First-principles data

With DFT-PBEsol, we obtain for sinoite (Si2N2O) (+1.2% biaxial strain in the (010) plane) (remark: without LO-TO splitting) a highest-frequency Γ mode without LO–TO splitting of 1039 cm^-1.
Calculations on Cu3Ag3Sn2 [Pm] with DFT-PBEsol yield a formation energy of 0.12 eV per atom.
With DFT-r2SCAN, we obtain for W2Ti2C3Si [P-3m1] (+3.6% shear strain between [11-20] and [1-100]) a density of electronic states g(E) within roughly 0.4 eV on either side of the Fermi level of 0.380 states/eV per atom, a strain energy of 5.890 meV/atom and a shear stress component of 4.633 GPa.
With DFT-PBEsol, we obtain for GaTaCGe [P3m1] (+2% biaxial strain in the (0001) plane) a density of electronic states g(E) within roughly 0.2 eV on either side of the Fermi level of 0.458 states/eV per atom.
Calculations on Zr3CN2 [P-3m1] with WC (remark: doubtful: it includes the strain energy of another functional's geometry) yield an E − E(C2/m order, 44% unlike pairs) of 8.676 meV/atom.
With r2SCAN+D3(BJ), we obtain for K2CdF2I2 [P4/mmm] a unit-cell parameter a of 4.640 Å, a length of lattice vector c of 9.768 Å, a density of 3.809 g/cm3 and a mean nearest-neighbour (NN) spacing of 2.644 Å.
Experimentally, Rb2KInF6 (Fm-3m) has a volume of 18.78 Å³/atom (298 K, diffraction). With DFT-PBEsol, we obtain for elpasolite Rb2KInF6 a V/N of 18.9 Å³ per atom.
Calculations on PrCo6Ge6 [Cmcm] with DFT-PBE yield a formation energy of -0.28 eV per atom.
Calculations on Al4C2Ge [R3m] (at 8 GPa) with DFT-PBE yield a relative change in volume ΔV/V_0 of -6.987 %.
With DFT-PBEsol, we obtain for Ge2SiN4 [P21/m] (-1.6% biaxial strain in the (010) plane) a computed VBM–CBM gap of 2.72 eV.
With SevenNet-l3i5+D3(BJ) (machine-learned potential), we obtain for TiSiO4 [P2] a Voigt–Reuss–Hill shear modulus of 16.74 GPa and an E_VRH of 37.44 GPa.
Calculations on RuCo3 [R-3m] (-2% biaxial strain in the (0001) plane) with SevenNet-l3i5 (machine-learned potential) yield a strain energy of 13.97 meV/atom and a mean biaxial stress (tension positive) of -9.953 GPa.